PBEsol gives the point defect Ge_{Al} (site 1 of 2) in Al2TaNbO8 [Cm] (1 in 6) a lattice parameter along the a axis of 12.20 Å, a unit-cell parameter b of 3.775 Å, a c-axis lattice parameter of 6.482 Å, an average of the 6 shortest interatomic distances from the doping site of 1.906 Å and a lattice volume change on a per-atom basis of 0.667 %. r2SCAN+D3(BJ) gives the point defect Bi_{Pt} (site 2 of 2) in SnPtS2Se2 [P3m1] (25% Bi) (remark: doubtful) a total magnetic moment per cell of 0.274 Bohr magnetons and a largest single-site spin moment (m_max) of 0.076 Bohr magnetons. PBE predicts that a sheet of MoSe2 has a VBM depth below vacuum of 5.26 eV. HSEsol predicts that the point defect Al_{Sn} in zinc metastannate (ZnSnO3) [P2/c] (25% Al) (remark: doubtful) has a total magnetic moment per cell of 0.000 Bohr magnetons and a largest single-site spin moment (m_max) of 0.000 Bohr magnetons. LDA predicts that the (010) facet of nisbite (nickel diantimonide) (6.3 Å film) has a calculated band gap E_g of 0.00 eV. HSE06 gives Ga3Al2As5 [Cm] a calculated largest E_g near the Fermi energy of 1.716 eV and a calculated E_LUMO − E_HOMO of 1.716 eV. Experiment gives Al0.40Ga0.60As (alloy, F-43m) a band gap of 1.92 eV (film, 296 K, band-edge photoluminescence peak energy, composition by AES). PBE gives the point defect O_{N} (site 2 of 2) in Hf5ZrN6 [C2/m] (5.56% O) a mean density of states in a window of roughly ±0.4 eV centred on E_F of 0.303 states/eV per atom. SevenNet-l3i5+D3(BJ) (machine-learned potential) gives TiGe2O6 [C2] an isotropic aggregate V_S of 2.120 km s⁻¹ and a Debye temperature from elastic constants of 281.9 K. rev-vdW-DF2 gives an atomically thin sheet of Hf3ZrS2Se4Te2 a formation energy of -1.25 eV/atom. PBE predicts that the point defect Mo_{Ta} in YTaW4 [F-43m] (1 in 4) has a mean density of states in a window of roughly ±0.4 eV centred on E_F of 0.463 states/eV per atom. PBEsol gives the (001) surface of SiGe [Pmma] (16.8 Å film, hydrogen-capped) an electron affinity of 3.86 eV. HSE06@PBE gives the (11-20) facet of GaAlN2 [P3m1] (7.8 Å film) a calculated smallest valence-to-conduction band gap at the same k-point of 3.489 eV. r2SCAN+SOC predicts that the neutral point defect V_{N} (site 3 of 3) in Ta4NbN5 [P-6m2] (40-atom cell) has a mean density of states in a window of roughly ±0.4 eV centred on E_F of 0.127 states/eV per atom. PBE+D3 gives InAlS3 [R32] a hole eff. mass (directional harmonic avg.) of 0.676 m0. PBE gives the neutral point defect V_{Zr} in Ba2ZrSnO6 [Fm-3m] (40-atom cell, from the pure elements) an E_form of 15.86 eV. r2SCAN+D3(BJ) gives a sheet of As [Cmce] (3 layers) an electron affinity of 4.12 eV. HSE06@PBE gives the point defect Ge_{N} (next to 2 Si) in Hf3Si3N8 [R3] (1 in 16) a calculated largest E_g near the Fermi energy of 1.397 eV, a calculated E_LUMO − E_HOMO of 0.807 eV, a total magnetic moment per cell of 1 Bohr magnetons and a largest single-site spin moment (m_max) of 0.112 Bohr magnetons. PBE0@PBE gives the (11-20) facet of CdZnSe2 [P3m1] (6.3 Å film) a calculated smallest valence-to-conduction band gap at the same k-point of 3.436 eV. Experiment gives bulk CdZnSe2 (alloy, F-43m) a band gap of 2.1 eV (experimental value quoted from Adachi's 2009 compilation). PBE0 predicts that SrCa3Hf2Sn2O12 [P-4] has a calculated band gap E_g of 6.65 eV. LDA predicts that WVS4 [P-6m2] has a mean density of states in a window of roughly ±0.4 eV centred on E_F of 0.382 states/eV per atom, a spin polarization near the Fermi level of -6.96 % and a largest single-site spin moment (m_max) of 0.379 Bohr magnetons. PET-OMat-S (machine-learned potential) gives Li4SeS3 [P3m1] a maximum zone-centre phonon frequency ω_max of the modelled cell of 427.3 1/cm and a ΔH_mix relative to LiS (P63/mmc) and LiSe (P63/mmc) of 8.673 meV/atom. PBE gives the (110) facet of HfTiGe2Si2 [F222] (8.7 Å film) a mean density of states in a window of roughly ±0.2 eV centred on E_F of 0.519 states/eV per atom. PBEsol predicts that the (010) facet of Mg3ZnO4 [C2/m] (7.5 Å film) has a surface energy γ of 2.11 J m-2. PBEsol gives the neutral point defect Cu_{i} in GeSi7 [R3m] (32-atom cell) a maximum host-atom displacement of 0.086 Å.